Experiment gives AlGa2N3 (alloy, P63mc) a band gap of 4.09 eV (film, photoluminescence peak). We ran DFT-PBEsol on AlGa2N3 (space group Imm2) and found that its calculated maximum bandgap in the neighbourhood of the Fermi energy is 2.417 eV and its calculated gap between the highest occupied and lowest unoccupied levels is 2.417 eV.